Computed values

AgCNS (C2/c), strained +6.75% in shear between [100] and [010] by evGW0@r²SCAN => computed band gap 3.91 eV [lab value: AgCNS (C2/c): band gap 3.4 eV (powder, nanostructure, diffuse reflectance)]
MnSO<sub>4</sub> (Cmcm), strained +3% in shear between [010] and [100] by r²SCAN => computed band gap 2.70 eV
Mn5Ga (Cmmm) by PBEsol+SOC => computed band gap 0.00 eV
Ta-Co-Ni compound TaCo<sub>2</sub>Ni (I-4m2), strained +3% in shear between [100] and [001] by HSE => computed band gap 0.00 eV
Y4IrO3 (Cmmm) by AM05 => computed band gap 0.00 eV
Pb<sub>3</sub>ZnSSe<sub>3</sub> (Amm2), external pressure of 1.5 GPa by evGW0@r²SCAN => computed band gap 0.76 eV
barium bismuth oxide Ba<sub>2</sub>Bi<sub>2</sub>O<sub>7</sub> (C2/m), -3.6% biaxial strain parallel to (010) by DFT-LDA => computed band gap 0.87 eV
Sc-Co-Rh-Sn compound Sc<sub>2</sub>CoRh<sub>3</sub>Sn<sub>2</sub> (Fmmm), uniaxial strain ∥ [100]: -1.5% by HSE12s => computed band gap 0.00 eV
HgCd<sub>3</sub>Se<sub>2</sub>Te<sub>2</sub> (R3m) by HSE => computed band gap 0.63 eV
Cd<sub>4</sub>MgZnSe<sub>4</sub>Te<sub>2</sub> (Pmm2), external pressure of 3 GPa by r²SCAN => computed band gap 1.30 eV
WCr2PtP (P4/mmm) by HSE => computed band gap 0.00 eV
scandium iron nitride Sc<sub>3</sub>FeN (Pm-3m) by LDA+SOC => computed band gap 0.00 eV
Ba<sub>2</sub>Ge<sub>2</sub>AsP<sub>3</sub> (C2), +1.6% axial strain along [001] at fixed cross-section by M11 => computed band gap 4.63 eV
palladium lead iodide PdPbI<sub>6</sub> (R-3m), -0.75% biaxial strain parallel to (0001) by HSE => computed band gap 0.00 eV
YPd2Sb (P63/mmc) by HSE => computed band gap 0.00 eV
V<sub>2</sub>Zr<sub>2</sub>S<sub>5</sub>Se<sub>3</sub> (Pm) by HSE06+D3(BJ) => computed band gap 0.00 eV